Simulation summary

GW (G₀W₀@HSE06) gives Rb<sub>2</sub>CuAuCl<sub>2</sub>Br<sub>4</sub> (I4/mmm, tetragonal) a computed direct gap E<sub>g</sub>,dir of 1.439 eV.

HISS gives HfN (hafnium nitride) (P6<sub>3</sub>/mmc, hexagonal) (under uniaxial strain of -2.25% in the [0001] direction, other dimensions fixed) (remark: doubtful) a Fermi velocity averaged over the Fermi surface of 8.856 10⁵ m/s.

r2SCAN gives CaNiN (calcium nickel nitride) (P4/mmm, tetragonal) ([001] axis strained uniaxially by +1.6%) a mean atomic volume of 15 Å3/atom. In the lab, unstrained CaNiN (P42/mmc) shows a volume of 14.98 Å³/atom (diffraction).

HSE06 gives CZGeS (Cu₂ZnGeS₄) (Fmm2) a unit-cell edge length a of 7.488 Å, a unit-cell parameter b of 7.496 Å, a length of lattice vector c of 10.72 Å, a D<sub>calc</sub> of 4.342 g cm⁻³ and a mean nearest-neighbor separation of 2.270 Å. Experimentally, Cu2ZnGeS4 (orthorhombic, Pmn21) has a density of 4.35 g/cm³.

r2SCAN+rVV10 predicts that SbPbF7 (P-1) (at 4 GPa) (remark: doubtful) has a harmonic average of the effective mass of holes over crystal directions of 2.771 m_0.

HSE06 gives RbAuSe (Cmcm) (-1% biaxial strain in the (001) plane) a computed band gap E<sub>g</sub> of 2.7 eV.

HSE12s gives BaSr<sub>2</sub>Mg<sub>3</sub>O<sub>6</sub> (C2, monoclinic) a computed band gap E<sub>g</sub> of 4.9 eV.

vdW-DF2 gives Mg<sub>2</sub>ZnBN<sub>3</sub> (I4/mmm, tetragonal) a density of electronic states g(E) within roughly 0.4 eV on either side of the Fermi level of 0.123 states/eV per atom.

PET-OMat-S (machine-learned potential) gives Ta3Sn (Pm-3n) a mean atomic volume of 19 Å3/atom. Measurements on Ta3Sn (Pm-3n) find a volume of 18.36 Å³/atom (diffraction).

HSE06 predicts that Ni5PtSi3 (Amm2) has a density of electronic states g(E) within roughly 0.2 eV on either side of the Fermi level of 0.168 states/eV per atom.

optB86b-vdW gives ordered Ba<sub>0.5</sub>Sr<sub>0.5</sub>TaO<sub>3</sub> (P4/mmm, tetragonal) (remark: doubtful: it includes the strain energy of another functional's geometry) an enthalpy of formation of -3.1 eV atom⁻¹.

rev-vdW-DF2 predicts that HfMoS<sub>2</sub>Te<sub>2</sub> (P3m1, trigonal) has a density of electronic states g(E) within roughly 0.2 eV on either side of the Fermi level of 0.415 states/eV per atom.

HSE06 gives ordered Hf<sub>0.25</sub>Zr<sub>0.25</sub>Ti<sub>1.5</sub>Mn (I4/mmm, tetragonal) (under an applied pressure of 5 GPa) (remark: doubtful: the average over energy may be far from the value at the Fermi level itself, and can even change the other way) a density of electronic states g(E) within roughly 0.4 eV on either side of the Fermi level of 0.598 states/eV per atom.

PET-OMat-S+D3(BJ) (machine-learned potential) predicts that delafossite copper indium oxide (shear strain of +3.38% between the [0001] and [11-20] directions) has a total energy per atom referenced to zero strain of 1.069 meV atom⁻¹ and a tangential stress of 0.723 GPa.

r2SCAN predicts that Fe2AuPdNi4 (P4/mmm) has a mean atomic volume of 12 Å3/atom.

r2SCAN gives Cd3Hg2ZnTe6 (P3m1) a mean atomic volume of 34 Å3/atom.

MACE-MPA-0+D3(BJ) (machine-learned potential) predicts that GeCl<sub>4</sub> (germanium tetrachloride) (I-42m, tetragonal) (under an applied pressure of 6 GPa) has a mean atomic volume of 21 Å3/atom. When GeCl4 (P21/c) at ambient pressure is measured, the volume is 29.76 Å³/atom (193 K, diffraction).

DD-RSH-CAM predicts that TiCl<sub>2</sub> (titanium dichloride) (Fmm2, orthorhombic) (under biaxial strain of +1% in the (010) plane, other dimensions fixed) has a computed direct gap E<sub>g</sub>,dir of 1.451 eV.

PET-OMat-S (machine-learned potential) predicts that Ru<sub>3</sub>NiGa<sub>2</sub> (P-3m1, trigonal) has a bulk modulus K of 206 GPa.

r2SCAN gives Pb<sub>5</sub>SnS<sub>6</sub> (P2/m, monoclinic) (under an applied pressure of 4.5 GPa) a maximum first-shell bond length around sulfur of 2.940 Å and a relative volume variation of -6.544 %.

rSCAN predicts that YSc<sub>6</sub>InN<sub>8</sub> (C2/m, monoclinic) has a computed band gap E<sub>g</sub> of 0.8 eV.

MACE-MPA-0 (machine-learned potential) predicts that CaAu<sub>2</sub>SiSe<sub>4</sub> (I222, orthorhombic) has an enthalpy of formation of -0.7 eV atom⁻¹.

PBEsol predicts that ordered CdBe<sub>2</sub>Se<sub>1.5</sub>Te<sub>1.5</sub> (P3m1, trigonal) ((0001) in-plane biaxial strain of +1.6%) has a total energy per atom referenced to zero strain of 3.651 meV atom⁻¹ and a mean in-plane stress (negative in compression) of 1.633 GPa.

HSEsol+SOC gives MgHfPtZn (P4<sub>2</sub>/mmc, tetragonal) ((001) in-plane biaxial strain of +2.4%) a mean atomic volume of 17 Å3/atom.

r2SCAN-L predicts that NaInSbH (P63mc) has an effective mass of electrons of 0.09 m_0.

r2SCAN gives MgHg<sub>5</sub>Se<sub>6</sub> (R32, rhombohedral) a reflectance at 589 nm of 31.04 %, a 589 nm refractive index of 3.177, an absorption index k at 589 nm of 0.991, a 193 nm refractive index of 1.895 and an absorption index k at 193 nm of 1.455.

LDA predicts that Ba<sub>2</sub>Zr<sub>2</sub>O<sub>5</sub> (P4/mmm, tetragonal) (remark: without LO-TO splitting) has an ω<sub>max</sub>(Γ) of 580 cm^-1.

optB88-vdW gives AuZn<sub>2</sub> (Immm, orthorhombic) (lattice parameters set to AuAg<sub>2</sub> values) (remark: doubtful) a Fermi velocity averaged over the Fermi surface of 11.37 10⁵ m/s.

r2SCAN predicts that CsAgAu<sub>2</sub>Se<sub>2</sub> (P-1, triclinic) has a D<sub>calc</sub> of 6.808 g cm⁻³ and a mean nearest-neighbor separation of 2.668 Å.

PBEsol predicts that Nb<sub>3</sub>Pt<sub>5</sub> (P4/mmm, tetragonal) (remark: without LO-TO splitting) has an ω<sub>max</sub>(Γ) of 248 cm^-1.

PET-MAD-S 1.6 (machine-learned potential) gives Pb2Sn4MgCdTe8 (Fmmm) an enthalpy of formation of -0.4 eV atom⁻¹.

r2SCAN predicts that Zr<sub>2</sub>Si<sub>5</sub>C<sub>7</sub> (R3m, rhombohedral) has a computed direct gap E<sub>g</sub>,dir of 0.913 eV.